DFT results

When Al2RhPt (space group I-4m2) is calculated with r2SCAN+rVV10, the V/N is 14.0 Å³/atom. We ran r2SCAN+rVV10 on Ta3Mn3Ir3Al2Tl (space group Imm2) and found that its V/N is 14.5 Å³/atom. When MoHfGe2 (space group Imm2) is calculated with LDA, the V/N is 17.4 Å³/atom. When rhombohedral Bi2Se3 (space group R-3m) (-4.5% uniaxial strain along [0001]) is calculated with rVV10, the V/N is 29.3 Å³/atom. As measured, unstrained Bi2Se3 (R-3m) has a volume of 28.38 Å³/atom (diffraction). We ran PET-OMat-S (machine-learned potential) on AlPd2Y (space group P63/mmc) and found that its V/N is 19.0 Å³/atom. When ZrTiS4 (space group P-3m1) (-0.75% biaxial strain in the (0001) plane) is calculated with LDA, the V/N is 18.8 Å³/atom. We ran PBEsol on Y4BNS2 (space group P2/m) and found that its V/N is 18.4 Å³/atom. We ran r2SCAN on rock-salt zirconium(IV) carbide (space group Fm-3m) (biaxial ε_∥ = -3%, (110) plane) and found that its V/N is 12.5 Å³/atom. Experiment gives unstrained ZrC (Fm-3m) a volume of 12.98 Å³/atom (298 K, diffraction).